DFT results

When Al1 B1 N1 P1 (space group Cm, No. 8) is calculated with revPBE, the DOS near EF (about ±0.2 eV) is 0.132 states/eV per atom.
We ran GGA-PBE on InAlP2 (space group P3m1) and found that its volume is 23 Å^3/atom.
We ran r²SCAN+rVV10 on CdIn2SnO4 (space group P-3m1) and found that its formation energy from the elements is -1.1 eV per atom.
We ran GGA-PBEsol on SnSiC2 (space group R3m) and found that its formation energy from the elements is 0.4 eV per atom.
When Rh1 Ru9 (space group P-6m2, No. 187) (biaxial ε∥ = -1%, (0001) plane) is calculated with SevenNet-0 (machine-learned potential), the volume is 14 Å^3/atom.
We ran GGA-PBEsol on chalcopyrite CdGeAs₂ and found that its volume is 25 Å^3/atom.
When Sc5InN6 (space group Cmmm) is calculated with GGA-PBE (remark: doubtful), the mh* (harmonic average over directions) is 0.340 m_0.
We ran GGA-PBEsol on Bi3 Ga1 In2 (space group Imm2, No. 44) and found that its bulk modulus K is 38 GPa.
When Ag4 Cl3 F1 (space group P4/mmm, No. 123) (biaxial ε∥ = -1%, (110) plane) is calculated with GFN1-xTB (tight binding), the mh* (harmonic average over directions) is 1.108 m_0, the elastic strain energy is 1.490 meV per atom and the average in-plane normal stress (+ tensile, − compressive) is -1.223 GPa.
When Nb2 O6 Sr1 Ta1 (space group Amm2, No. 38) (uniaxial strain ∥ [001]: -1.6%) is calculated with GGA-PBE, the DOS near EF (about ±0.2 eV) is 0.311 states/eV per atom.
When lonsdaleite Si is calculated with PET-OMAD-S (machine-learned potential), the wavenumber of the lowest-lying optical phonon at the Brillouin zone centre (negative if imaginary) is 83.96 1/cm.
We ran MACE-MPA-0 (machine-learned potential) on Co2 Fe1 Pd1 (space group P2₁/m, No. 11) (remark: without LO-TO splitting) and found that its highest optical phonon frequency at Γ is 222 1/cm.
When Ag1 Br4 Sc1 (space group P2/m, No. 10) (uniaxial strain ∥ [001]: -1.6%) is calculated with PBE+D3(BJ), the maximum first-shell bond length around scandium is 2.695 Å and the mean ε_trans is 0.357 %.
We ran rev-vdW-DF2 on Mo1 Se8 W3 (space group P-6m2, No. 187) (uniaxial strain ∥ [11-20]: +2%) and found that its computed direct gap Eg,dir is 1.178 eV.
When Au2InGaO4 (space group C2/m) (-1% uniaxial strain along [001]) is calculated with GGA-PBEsol, the volume is 13 Å^3/atom.
When Au1 Cs1 (space group Pm-3m, No. 221) (uniaxial strain ∥ [111]: -0.75%) is calculated with GGA-PBE, the volume is 42 Å^3/atom. When unstrained Au1 Cs1 (Pm-3m) is measured, the volume is 38.60 Å³/atom (293 K, diffraction).
We ran MACE-MPA-0 (machine-learned potential) on tetragonal BaTiO₃ (space group P4mm, No. 99) (uniaxial strain ∥ [001]: +0.5%) and found that its volume is 13 Å^3/atom. As measured, unstrained BaTiO3 (P4mm) has a volume of 12.81 Å³/atom (298 K, diffraction).
When C2 Li1 Mo1 (space group R-3m, No. 166) is calculated with r²SCAN, the formation energy from the elements is 0.5 eV per atom.
When LaNbO4 (space group P-4m2) is calculated with mBJ, the mh* (harmonic average over directions) is 7.779 m_0.
When Sm1 Sr1 (space group R-3m, No. 166) (cell parameters taken from CaSm) is calculated with GGA-PBEsol, the net magnetization is 3.3 μB per atom.
We ran GGA-PBE on N7 Sc4 Y3 (space group C2/m, No. 12) (C2/m configuration, 43% heteroatomic pairs) (remark: doubtful: the gap is so narrow that the bands may be crossed or inverted) and found that its computed energy band gap is 0.1 eV.
When Al3 Ga2 In1 Sb6 (space group Cm, No. 8) is calculated with GGA-PBEsol, the mh* (harmonic average over directions) is 0.084 m_0.
When CdI2-type PdTe₂ (under 3 GPa pressure) is calculated with GGA-PBE, the DOS near EF (about ±0.2 eV) is 0.517 states/eV per atom.
When Ti5Nb2N7 (space group C2/m) (C2/m order with 48% unlike pairs) is calculated with LDA, the formation energy from the elements is -2.2 eV per atom.